Q: What does r²SCANh give for Ag4O2N2S [Pc] (no spin)?
A: The calculated band gap is 1.7 eV.

Q: What does r2SCAN give for zinc sulfide (ZnS) [P63/mmc, no. 194]?
A: The mean atomic volume is 20 Å³ per atom.
Measurements on ZnS (8-layer polytype, P63mc) find a volume of 19.71 Å³/atom (diffraction).